Simulation summary

Co3Ni4Cu (P4mm), +2% uniaxial strain along [100] / DFT (PBE) / volume per atom: 11.1 Å3/atom
MnCrBa2O6 (P-3m1, no. 164), +2% equibiaxial strain in (0001) / DFT (PBE) / volume per atom: 14.4 Å3/atom
HfSi2CGe2 (Imm2) / DFT (PBEsol) / volume per atom: 18.3 Å3/atom
Al4Ni3Pt (R3, no. 146) / DFT (PBEsol) / volume per atom: 12.7 Å3/atom
K4MnNi3F12 (R-3m) / PBE+U / volume per atom: 14.8 Å3/atom
CsCl-type FeCo, ε_[111] = +3%, uniaxial / DFT (PBE) / volume per atom: 11.8 Å3/atom [observed: unstrained FeCo (Pm-3m): volume 11.66 Å³/atom (diffraction)]
AlGaInAs3 (P3m1, no. 156) / DFT (PBE) / volume per atom: 25.7 Å3/atom
ordered PbZr0.5Hf0.5O3 (Pmm2, no. 25), +2% equibiaxial strain in (001) / DFT (r2SCAN) / volume per atom: 14.7 Å3/atom
SnHfO4 (Cmmm, no. 65) / DFT (PBE) / volume per atom: 12.7 Å3/atom
TiW3ZrC5 (R3m, no. 160), -2.4% equibiaxial strain in (0001) / DFT (PBEsol) / volume per atom: 10.4 Å3/atom
ferruccite (NaBF4) (Cmcm, no. 63) / DFT (PBE) / volume per atom: 12.6 Å3/atom [observed: volume 12.11 Å³/atom (diffraction)]
Sc5Al2N7 (I-4m2, no. 119) / DFT (PBEsol) / volume per atom: 13.1 Å3/atom